DFT results

| Crystal | Space group | Theory | Volume [Å3/atom] | experiment |
|---|---|---|---|---|
| NiAs-type scandium monotelluride | - | DFT-r2SCAN | 25.7 | - |
| SnTe | Pnma | HSE06+D3 | 29.5 | SnTe (Fm-3m): volume 31.45 Å³/atom (diffraction) |
| AgCd2InS4 | Cm | DFT-r2SCAN | 25.0 | - |
| Sr2SiS4 | P21/m | r2SCAN+rVV10 | 24.1 | - |